{"compound": "CoBi2O6", "space_group": "P-31m, #162", "system": "+2.4% uniaxial strain along [0001]", "method": "GGA-PBEsol", "remark": "doubtful: two programs disagree under PBEsol", "magnetic moment [μB per atom]": 0.34}
{"compound": "Co2CrSe4", "space_group": "P-42m, #111", "method": "r2SCAN+rVV10", "remark": "doubtful", "magnetic moment [μB per atom]": 0.52}
{"compound": "Na2TiCrSe4", "space_group": "P2/m, #10", "method": "r2SCAN+rVV10", "magnetic moment [μB per atom]": 0.50}
{"compound": "Ti2AgIn", "space_group": "P4/mmm, #123", "method": "HISS", "magnetic moment [μB per atom]": 0.50}
{"compound": "MnBi2", "space_group": "Pnnm, #58", "method": "HSE", "remark": "not the ground state; doubtful: it relaxed to a cell whose proportions differ from the given one's by over 8%", "magnetic moment [μB per atom]": 1.53}
{"compound": "Fe9SnSi2", "space_group": "Immm, #71", "method": "r²SCAN", "magnetic moment [μB per atom]": 1.77}
{"compound": "CsCl-type CoSi", "system": "+0.5% uniaxial strain along [001]", "method": "HSE12s", "magnetic moment [μB per atom]": 0.47}
{"compound": "B35 FeGe", "system": "-2.4% uniaxial strain along [1-100]", "lab value": "unstrained FeGe (cubic B20, P213): saturation moment per atom 0.5 μB", "method": "r²SCAN", "magnetic moment [μB per atom]": 1.09}
{"compound": "CaMnF6", "space_group": "R-3", "system": "-1.5% uniaxial strain along [0001]", "method": "GGA-PBEsol", "magnetic moment [μB per atom]": 0.38}
{"compound": "Co2Si", "space_group": "Fm-3m", "system": "+2% biaxial strain in the (001) plane", "method": "DFT-LDA", "magnetic moment [μB per atom]": 0.14}
{"compound": "BaRu2Sn", "space_group": "R-3m", "method": "PBEsol+SOC", "magnetic moment [μB per atom]": 0.23}
{"compound": "Heusler Co2MnGa", "space_group": "Fm-3m", "system": "-1% biaxial strain in the (111) plane", "lab value": "unstrained Co2MnGa (L21 full Heusler, Fm-3m): saturation moment per atom 1 μB (single crystal, SQUID magnetometry)", "method": "N12", "magnetic moment [μB per atom]": 1.01}
{"compound": "FeCu3C6N6", "space_group": "P-31m, #162", "method": "PBEsol+SOC", "magnetic moment [μB per atom]": 0.06}
{"compound": "Co3In2B2", "space_group": "Cmmm, #65", "method": "HSE", "magnetic moment [μB per atom]": 0.49}
{"compound": "K2VCl3F", "space_group": "Immm, #71", "method": "MS1", "remark": "not the ground state", "magnetic moment [μB per atom]": 0.43}
{"compound": "Y6Co4NiPd", "space_group": "I4/mmm, #139", "method": "mBEEF", "magnetic moment [μB per atom]": 0.20}